Simulation summary

orthorhombic Al$_2$InB$_2$N$_5$ in Imm2, #44, +3% axial strain in the [001] direction
functional: DSH
computed bandgap: 3.93 eV

tetragonal CrRb$_2$F$_5$ in P4/mmm, #123, +4.5% (001) biaxial strain, out-of-plane dimension fixed
functional: DFT-HSE06
computed bandgap: 5.17 eV

orthorhombic Ti$_3$TaC$_4$ in Cmmm, #65
functional: LDA+SOC
computed bandgap: 0.00 eV

Pb2Sn2TeS2Se in Cm
functional: r2SCANh
computed bandgap: 0.75 eV

AuLiCuPSe4 in I-4, +1.5% uniaxial strain along [001], other dimensions held
functional: SCAN0
computed bandgap: 2.31 eV

rhombohedral ZnHg$_2$PbS$_4$ in R3m, #160
functional: HISS+SOC
computed bandgap: 1.55 eV

trigonal Mo$_3$WSe$_7$Te in P3m1, #156, at a pressure of 4.5 GPa
functional: HSE06+D3(BJ)
computed bandgap: 0.67 eV

tetragonal Li$_2$ClI in I$\bar{4}$2d, #122, under biaxial strain of -1.5% in the (001) plane
functional: evGW0@PBEsol
computed bandgap: 6.86 eV

monoclinic V$_2$Sr$_2$O$_7$ in C2/m, #12, lattice parameters set to Ba$_2$V$_2$O$_7$ values
functional: PBEsol0
computed bandgap: 5.56 eV
observed: unstrained V2Sr2O7 (P-1): band gap = 2.97 eV (powder, UV-visible absorption edge)

tetragonal CdMgS$_2$ in P$\bar{4}$m2, #115, under biaxial strain of -1.2% in the (001) plane
functional: DFT-r2SCAN
computed bandgap: 2.63 eV

chalcopyrite ZnSiAs$_2$ in I$\bar{4}$2d, #122
functional: MS-B86bl
computed bandgap: 1.37 eV
observed: band gap = 1.7 eV (chalcopyrite, 298 K)

α-CO in P2$_1$3, #198, at a pressure of 0.5 GPa
functional: HSE06+D3
computed bandgap: 7.86 eV

lonsdaleite (C) in P63/mmc, started as lonsdaleite
functional: M06-HF
computed bandgap: 9.06 eV
observed: C (diamond, Fd-3m): band gap = 5.4 eV (298 K)

Mg3SnO in Pm-3m, on the lattice of Mg3GeO
functional: DFT-r2SCAN
computed bandgap: 0.00 eV

tetragonal AlGa$_2$P$_3$ in I$\bar{4}$m2, #119, +1.5% (001) biaxial strain, out-of-plane dimension fixed
functional: DFT-HSE06
computed bandgap: 2.25 eV

tetragonal PtRh$_2$Cu in I$\bar{4}$m2, #119
functional: r2SCAN+SOC
computed bandgap: 0.00 eV

tetragonal HfS in I4$_1$md, #109, lattice parameters set to TiS values
functional: MS1
remark: doubtful: so small a gap may close between the k-points
computed bandgap: 0.03 eV

orthorhombic VTi$_2$WC$_4$ in Pmm2, #25, lattice parameters set to WMo$_2$VC$_4$ values
functional: HSE12s
computed bandgap: 0.00 eV

trigonal Al$_2$GaN$_3$ in P3m1, #156, -1% axial strain in the [0001] direction
functional: r2SCAN0
computed bandgap: 5.41 eV
observed: Al2GaN3 (alloy, P63mc): band gap = 4.87 eV (film, optical transmittance and reflectance)

rhombohedral SnCsBr$_3$ in R$\bar{3}$c, #167
functional: DFT-HSE06
computed bandgap: 1.22 eV

tetragonal Zn$_2$GeTe$_4$ in I$\bar{4}$, #82
functional: DFT-HSE06
computed bandgap: 1.14 eV

orthorhombic Al$_3$CuNi$_2$ in Cmmm, #65, at a pressure of 20 GPa
functional: MS1
computed bandgap: 0.00 eV

rhombohedral SnGe$_2$C$_5$ in R3m, #160
functional: WC
computed bandgap: 0.00 eV

tetragonal ZnCoZrSc in P4mm, #99
functional: DFT-HSE06
computed bandgap: 0.00 eV